DFT results

formula	symmetry	measured	theory	result
bismuth selenoiodide	No. 62	a = 8.707, b = 4.22, c = 10.584 Å (on the paper's own axes)	BEEF-vdW	a-axis lattice constant 9.168 angstrom; unit-cell edge length b 4.318 angstrom; unit-cell parameter c 11.504 angstrom
Th$_7$Rh$_3$	No. 186	a = 10.028, c = 6.293 Å (diffraction)	BEEF-vdW	a-axis lattice constant 10.079 angstrom; unit-cell parameter c 6.328 angstrom
Ba3Tb2P4S16	Pbcn	a = 19.113, b = 10.261, c = 12.616 Å (293 K, diffraction, on the paper's own axes)	r2SCAN	a-axis lattice constant 19.291 angstrom; unit-cell edge length b 10.359 angstrom; unit-cell parameter c 12.725 angstrom
MnIrSn	F-43m	a = 6.182 Å (diffraction)	PBEsol	a-axis lattice constant 6.058 angstrom
marcasite FeTe2	Pnnm	a = 5.26 Å (ε, oP6, on the paper's own axes)	r²SCAN+D3	a-axis lattice constant 5.214 angstrom; unit-cell edge length b 6.209 angstrom; unit-cell parameter c 3.856 angstrom
scheelite hafnium germanate	-	a = 4.849 Å (scheelite, X-ray diffraction)	vdW-DF2	a-axis lattice constant 4.978 angstrom; unit-cell parameter c 10.826 angstrom
zinc aluminate spinel	-	a = 8.086 Å (spinel, X-ray diffraction)	r²SCAN+D4	a-axis lattice constant 8.058 angstrom
lead germanate	No. 143	a = 10.19, c = 10.624 Å (ferroelectric, trigonal P3)	PBE+D3	a-axis lattice constant 10.344 angstrom; unit-cell parameter c 10.785 angstrom